Simulation summary

tin carbide (No. 136) was studied in AM05, where its volume equals 17.1 Å³ per atom.

Ti4IrCu (No. 123) was studied in PET-OMat-S (machine-learned potential), where its volume equals 15.5 Å³ per atom.

Within PET-OMat-S (machine-learned potential), Mo2Si (No. 129) is found to have a volume of 15.1 Å³ per atom.

NbCo5 (No. 65) was studied in DFT (PBEsol), where its volume equals 11.3 Å³ per atom.

BaCo2B2 (I4/mmm) was studied in vdW-DF-cx, where its volume equals 14.6 Å³ per atom.

HgHfCl6 (R-3) (+3% uniaxial strain along [0001]) was studied in r2SCAN+D3(BJ)-ATM, where its volume equals 25.4 Å³ per atom.

LaAg2Sn2 (I4/mmm) was studied in DFT (r2SCAN), where its volume equals 24.7 Å³ per atom.

Within DFT (r2SCAN), Hg6BeS2Se5 (No. 160) is found to have a volume of 26.7 Å³ per atom.

LuO2 (No. 12) was studied in DFT (PBEsol), where its volume equals 11.9 Å³ per atom.

Within PET-OMAD-S (machine-learned potential), MgZn3SSe3 (No. 25) is found to have a volume of 22.4 Å³ per atom.

Within DFT (r2SCAN), Pt3Co (Pm-3m) is found to have a volume of 14.5 Å³ per atom. Experimentally, Pt3Co (Pm-3m) has a volume of 14.06 Å³/atom (diffraction).

Within DFT (r2SCAN), La2Ru3Mn (R-3m) is found to have a volume of 19.0 Å³ per atom.